Computed values

We ran GGA-PBE on a freestanding sheet of SbN and found that its ionization potential is 4.9 eV.
We ran LDA on a sheet of 3R-WS2 (space group R3m) (3 layers) (remark: doubtful) and found that its ionization potential is 5.2 eV. As measured, WS2 (R3m) has an ionisation energy of 5.74 eV (film, 1 layer).
We ran HSE06@PBE on a (110) slab of ZrHfO4 (space group I4_1/a, #88) (3.5 Å film) and found that its ionization potential is 7.1 eV.
When a (001) surface slab of GeO2 (about 7 Å thick) is calculated with HSE06@PBE, the ionization potential is 8.4 eV.
We ran LDA on a (001) slab of CoSbS (space group P2_13, #198) (8.6 Å film) and found that its ionization potential is 4.8 eV.
When the (100) surface of Ga3AsSb2 (space group I-4m2) (8.5 Å film) is calculated with r²SCAN, the ionization potential is 4.8 eV.
We ran PW91 on a (100) slab of GeSc2SeTe3 (space group Imm2, #44) (8.6 Å film) and found that its ionization potential is 4.6 eV.
When the (11-20) surface of A-type Y2O3 (space group P-3m1) (7.3 Å film) is calculated with LDA, the ionization potential is 4.7 eV.
When a freestanding sheet of CdCl2 is calculated with LAK, the ionization potential is 8.5 eV.
We ran GGA-PBEsol on a (11-20) slab of Cs2O (space group R-3m, #166) (10.6 Å film) and found that its ionization potential is 2.1 eV.
We ran GGA-PBEsol on the (100) surface of NaNO2 (space group Imm2) (3.5 Å film) and found that its ionization potential is 5.7 eV.
When a (100) slab of t-HfO2 (16.0 Å film) is calculated with HSE06@PBE, the ionization potential is 6.7 eV.
When a (10-10) slab of alpha-quartz SiO2 (11.6 Å film) is calculated with r²SCAN, the ionization potential is 7.6 eV. Measurements on SiO2 (amorphous) find an ionisation energy of 9.4 eV.
When a freestanding sheet of GaInTe2 (space group Pm, #6) (1 layer) is calculated with PBE+D3(BJ), the ionization potential is 5.4 eV.
When a freestanding sheet of alpha-GeSe (space group Pnma, #62) (2 layers) is calculated with rev-vdW-DF2, the ionization potential is 4.7 eV. In experiments on GeSe (orthorhombic (GeS-type, Pnma)), the ionisation energy is 5.47 eV (photoemission).
When a freestanding sheet of GeSb2Te4 (space group R3m, #160) (1 layer) is calculated with HSE03 (remark: doubtful: the step to a band edge, which was taken from another method's bands, may not hold here), the ionization potential is 4.6 eV.